Computed values

Pb7SnTe8 [Fm-3m]; HSE06 (remark: without spin-orbit coupling); calculated bandgap: 0.73 eV
La<sub>2</sub>Hf<sub>2</sub>O<sub>7</sub> [#36]; HSE06; calculated bandgap: 5.67 eV; vs experiment: La2Hf2O7 (Fd-3m): band gap 5.6 eV (film, photoconductivity)
Mn3Co8Si5 [Pm-3m]; r2SCAN; calculated bandgap: 0.00 eV
Sr<sub>5</sub>Ta<sub>4</sub>O<sub>15</sub> [#164]; HSE06; calculated bandgap: 4.57 eV; vs experiment: band gap 4.51 eV (powder, optical absorption)
Ag<sub>3</sub>PSe<sub>4</sub> [#31]; an optimally tuned hybrid with spin-orbit coupling; calculated bandgap: 1.65 eV
VCr<sub>3</sub> [#225]; OFR2; calculated bandgap: 0.00 eV
Tl2SnF6 [P-3m1]; HSE06; calculated bandgap: 5.35 eV
LiAl<sub>2</sub>Te<sub>3</sub>I [#8]; HSE06; calculated bandgap: 2.69 eV
BeSnSb<sub>2</sub> [#122]; HSEsol; calculated bandgap: 0.51 eV
MgGa2SnN4 [I-4]; HSE06; calculated bandgap: 2.39 eV
HgCdSeS [R3m]; G0W0 with spin-orbit coupling; calculated bandgap: 0.53 eV
MgGaF<sub>5</sub> [#15]; HSE06; calculated bandgap: 8.13 eV